With PBE+D3(BJ), we obtain for Al2GaIn9Se9Te3 (P31m, No. 157) (+2% equibiaxial strain in (0001)) a calculated Eg^dir of 0.193 eV.

With PET-OMat-S (machine-learned potential), we obtain for NiPdSi (F-43m, No. 216) a shear modulus (VRH average) of 35.30 GPa, a Hill-averaged Young's modulus of 98.59 GPa, a c11 of 190.2 GPa, a c12 of 142.5 GPa, a c44 of 45.93 GPa and a Poisson's ratio (Hill) of 0.396.

With revPBE, we obtain for a sheet of HfS6TiV a calculated energy band gap of 0.00 eV.

Measurements on MnO2 (P42/mnm) find an ordered moment of 2.34 μB (for Mn). Calculations on rutile manganese dioxide with r²SCAN yield a maximum local spin moment of 2.680 μB.

With PBEsol, we obtain for a sheet of AlSe4V (strained -0.75% along both in-plane axes) a strain energy Es of 0.918 meV atom⁻¹ and an avg. in-plane σ2D (tension > 0) of -0.629 N/m.

Calculations on a sheet of Zr2Se3S with LAK yield a VBM depth below vacuum of 6.15 eV.

With PBE, we obtain for GaGe4Ni2 (P4/mbm, No. 127) a maximum local spin moment of 0.000 μB.

With MACE-MPA-0 (machine-learned potential), we obtain for GeSi2Sn (P3m1, No. 156) a cell volume per atom of 24.8 A^3/atom.

With PBE, we obtain for Fe2PdRu (Pmmm, No. 47) an average DOS within approximately ±0.2 eV of the Fermi level of 1.140 states/eV per atom, a mean carrier speed at the Fermi energy of 2.754 10⁵ m/s, a spin polarisation near the Fermi level of -4.48 % and a maximum local spin moment of 2.433 μB.

Calculations on CO4Sn (C2, No. 5) with SevenNet-0 (machine-learned potential) (remark: without LO-TO splitting) yield a highest phonon wavenumber at q = 0 (without LO–TO splitting) of 997 1/cm.

With PBE, we obtain for CaSn2Zn (P4/mmm, No. 123) a cell volume per atom of 24.6 A^3/atom.

Calculations on In2Na2S3 (C2/m, No. 12) (+1.6% equibiaxial strain in (010)) with PET-MAD-S 1.6 (machine-learned potential) yield a cell volume per atom of 25.1 A^3/atom.

With PBE, we obtain for α-hafnium (ε_biax = +1.5% in the (10-10) plane, all other strains zero) an average DOS within approximately ±0.2 eV of the Fermi level of 0.803 states/eV per atom, a mean carrier speed at the Fermi energy of 3.898 10⁵ m/s, a strain energy Es of 8.312 meV atom⁻¹ and a mean biaxial stress (tension positive) of 3.605 GPa.

Calculations on AlB5N6 (P-6m2, No. 187) with PBE+D3(BJ) yield a calculated energy band gap of 2.40 eV.

Calculations on GeO8Si2Zr (Pm, No. 6) with rigid-ion Morse (force field) (remark: without LO-TO splitting) yield a highest phonon wavenumber at q = 0 (without LO–TO splitting) of 990 1/cm.

Calculations on Mn2Zr Laves phase (+1.5% strain applied along the [11-20] axis) with PET-OMat-S (machine-learned potential) yield a strain energy Es of 0.613 meV atom⁻¹ and a uniaxial stress (tension positive) of 0.921 GPa.

Experimentally, Al (Fm-3m) has a longitudinal speed of sound of 6420 m/s, or 6.42 km/s (298 K, rolled), a transverse speed of sound of 3040 m/s (298 K, rolled) and a Debye temperature of 420 K (approximate value). Calculations on Al (Fm-3m) with CHGNet 0.3.0 (machine-learned potential) yield a longitudinal wave speed cL in a polycrystal of 4.848 km s⁻¹, a transverse sound velocity vt of the polycrystalline aggregate of 1.861 km s⁻¹ and a Debye characteristic temperature from elastic data of 246.7 K.

Calculations on LaMnZn2 (P4/mmm, No. 123) with LDA (VWN) yield an average DOS within approximately ±0.2 eV of the Fermi level of 0.813 states/eV per atom, a mean carrier speed at the Fermi energy of 3.439 10⁵ m/s, a spin polarisation near the Fermi level of -16.51 % and a maximum local spin moment of 3.202 μB.

Calculations on MgSn3O4 (P4mm) with PBE+D3(BJ) yield a lattice parameter a of 3.870 Å, a unit-cell edge length c of 9.223 Å, a volumetric mass density of 5.342 g/cc, a mean NN distance of 2.146 Å, a minimum first-shell distance around Mg of 1.984 Å and a longest Mg–neighbour distance in the first coordination sphere of 1.984 Å.

With CHGNet 0.3.0+D3(BJ) (machine-learned potential), we obtain for Sr2NCl (strontium nitride chloride) (R-3m, No. 166) (+2% equibiaxial strain in (0001)) (remark: without LO-TO splitting) a highest phonon wavenumber at q = 0 (without LO–TO splitting) of 296 1/cm.

With r²SCAN, we obtain for BaPPt (P2_13, No. 198) (+3% strain applied along the [111] axis) a cell volume per atom of 23.9 A^3/atom.

With AM05, we obtain for GeC (Pm) an average DOS within approximately ±0.4 eV of the Fermi level of 0.219 states/eV per atom.

Calculations on AuBiF4 (Cmmm, No. 65) with PBEsol yield a volumetric mass density of 6.886 g/cc, a mean NN distance of 2.281 Å, a lattice parameter a of 7.341 Å, a lattice parameter b of 8.524 Å, a unit-cell edge length c of 3.714 Å and an average Au-site bond length (6 nearest neighbors) of 2.525 Å.

With r²SCAN, we obtain for GeHf2O8Si (Imm2, No. 44) a hole effective mass (harmonic mean over directions) of 1.702 m_0.